Calculated properties

According to DFT (r2SCAN), ZnGaGeAs3(111) (P2221) (remark: may be polar) has an E_surf of 0.8 J m-2.
At the a learned potential level, VNi6Al (P4/mmm) (pair: Al V) shows a lowest energy to swap two atoms with a machine-learned force field (MLFF-optimized cells, not reoptimized by DFT) of 0.20 eV and a ΔE of the lowest-energy other atomic arrangement vs. the reference crystal by machine-learning force field (minimal cells, or any cell if clearly more stable than the reference, MLFF-relaxed and not DFT-relaxed) of 3 meV per atom.
At the DFT (r2SCAN) level, B2 NiGa (Pm-3m) shows a density ρ of 8.95 g/cc, a ΔE vs. competing phases of 41 meV per atom, a cohesive energy of 4.11 eV per atom and a density of states at the Fermi level of 0.40 per eV per atom.
According to DFT (r2SCAN), the (114) surface of SrBe2N2 (I4/mcm) has an E_surf of 1.3 J m-2.
At the DFT (r2SCAN) level, the (212) surface of Nb2C (Pnma) shows an electron work function of 3.6 eV.
According to DFT (r2SCAN), HfCuGe (I4/mmm) has a modulus of rigidity (G) of 87 GPa and a Young's modulus E of 219 GPa.
At the hybrid DFT (HSE06) level, La8Sc7GaO24 (P-1) shows a V/N of 13 Å3/atom.
According to r2SCAN+rVV10, Ga3BN4 (Cm) has a density ρ of 5.80 g/cc, a ΔE vs. competing phases of 259 meV per atom and a cohesive energy of 4.95 eV per atom.
At the hybrid DFT (HSE06) level, Cu8SnS6 (Pmn21) shows an E_f of -0.3 eV per atom.
According to the study of a defect (r2SCAN, along one configuration coordinate), vanadium on the Ge site in chalcopyrite MgGeP2 has a full width at half maximum of the defect emission at room temperature of 0.23 eV and a Huang-Rhys factor of the defect of 3.7.
At the DFT (r2SCAN) level, double perovskite LiSm2IrO6(10-2) (remark: 4f levels left out) shows an IP of 4.1 eV.
At the DFT (r2SCAN) level, PrZnSbO (P4/nmm) (remark: 4f moments left out) shows a magnetization M of 0.0 μB per atom.
According to r2SCAN+rVV10, orthorhombic SiP (Cmc21) has a density ρ of 2.37 g/cc, a ΔE vs. competing phases of -42 meV per atom and a cohesive energy of 4.36 eV per atom. In the lab, it shows a density of 2.4 g/cm³ (powder).
According to DFT (r2SCAN), TmCuW2O8 (P2/c) has an E_f of -2.5 eV per atom.
At the DFT (r2SCAN) level, LiNi2P2(103) (I4/mmm) (spin polarization neglected) shows an E_surf of 1.0 J m-2.
According to r2SCAN+U, the (001) surface of BiNiO(AsO4) (P21/c) has an E_surf of 0.8 J m-2.
At the DFT (r2SCAN) level, Mn2Co3Si(010) (Cmmm) shows an E_surf of 2.0 J m-2.
At the HSE06, as a correction to r2SCAN+rVV10 level, zircon ScVO4(110) (against: InP) shows a HSE06 ionisation potential (IP) of 8.95 eV and an electron affinity χ calculated with HSE06 of 4.78 eV.
According to hybrid DFT (HSE06), AgBi3S5 (C2/m) has a calculated minimum vertical gap between the valence and conduction bands of 1.12 eV. In experiments on AgBi3S5 (C2/m), the band gap is 0.6 eV (polycrystal, 295 K, diffuse reflectance absorption edge).
According to r2SCAN+rVV10, Ba4Al3Si5 (P-6m2) has a V/N of 27 Å3/atom.
At the r2SCAN+rVV10 level, YCoSc6Br12 (R-3) shows a density ρ of 4.28 g/cc and a cohesive energy of 4.33 eV per atom.
At the DFT (PBEsol) level, Pd5Ga3 (Pbam) shows a magnetization M of 0.0 μB per atom.
According to DFT (r2SCAN), Mn2Pd6Cu (Immm) has a density ρ of 10.30 g/cc, a ΔE vs. competing phases of 31 meV per atom, a cohesive energy of 4.20 eV per atom and a density of states at the Fermi level of 0.40 per eV per atom.
At the DFT (r2SCAN) level, MgNi2Si2(001) (Cmcm) (spin polarization neglected) shows an electron work function of 3.1 eV.
According to hybrid DFT (HSE06), Y6Bi17NbO36 (P1) has a calculated minimum vertical gap between the valence and conduction bands of 1.68 eV.
At the DFT (r2SCAN) level, HfZr2N2 (Immm) shows an E_f of -1.6 eV per atom.
According to DFT (r2SCAN), Pd5Au2Ga (I4/mmm) (remark: the magnetic order is undecided) has a maximum local moment m_max of 0.13 μB, a saturation magnetisation μ_0M_s of 0.04 T, a magnitude of the spin polarisation of the Fermi-level density of states of 36 % and an energetic preference for ferromagnetism over the lowest-lying alternative ordering of 1 meV per magnetic atom.
According to DFT (r2SCAN), Tm2(CN2)3 (C2/m) has a density ρ of 5.69 g/cc and a ΔE vs. competing phases of 6 meV per atom.
At the r2SCAN+rVV10 level, Li4Ba3Bi4 (Immm) shows a density ρ of 6.40 g/cc, a ΔE vs. competing phases of -8 meV per atom, a cohesive energy of 3.08 eV per atom and a density of states at the Fermi level of 0.14 per eV per atom.
According to hybrid DFT (HSE06), chalcopyrite CuBSe2 (I-42d) has an E_f of -0.2 eV per atom.
At the DFT (r2SCAN) level, Sr6Pt (Pnma) shows a modulus of rigidity (G) of 8 GPa and a Young's modulus E of 21 GPa.
According to DFT (r2SCAN), HfTa2C2 (Immm) has a V/N of 14 Å3/atom.